First-principles data

Au3Pd (L12) at Pd richness 0.05 was studied in VASP (PBEsol), where its mean surface energy equals 0.910 J/m², its share of the leading facets equals 83.6 % and its mean work function equals 5.36 eV. Within our DFT code (rVV10), Zn ZIF with 2-Cl linkers containing H at the 4,5-positions is found to have a refractive index of 1.352, a static permittivity of 2.08 and a density of 1.06 g/cm³. The (001) surface of Rb4Zr6SbTe11 [Pm] was studied in DFT-r2SCAN, where its surface energy equals 0.25 J/m2. Within G0W0 from r2SCAN, rhombohedral molybdenum trioxide (MoO3) [R3c, #161] is found to have a theoretical band gap by G0W0 of 4.03 eV. Experiment gives MoO3 (orthorhombic layered, Pnma) a band gap of 3.0 eV. Si: silicon with 1 B and 1 Sb added, and 4 Si removed, structure 0d8457 was studied in DFT-r2SCAN, where its energy from the start equals -2.12 eV. Within our DFT code (PBEsol), In2O3: In2O3 with 1 F and 2 H added, structure 3045c4 is found to have an energy from the start of -0.22 eV. rhombohedral LiLaS2 (lithium lanthanum sulfide) [R-3m, #166] was studied in r2SCAN+rVV10, where its net moment equals 0.00 μB/atom. Within r2SCAN+rVV10, the (101) face of orthorhombic Cs2SnO2 (cesium tin oxide) [Pnma, #62] is found to have a surface energy of 0.31 J/m2.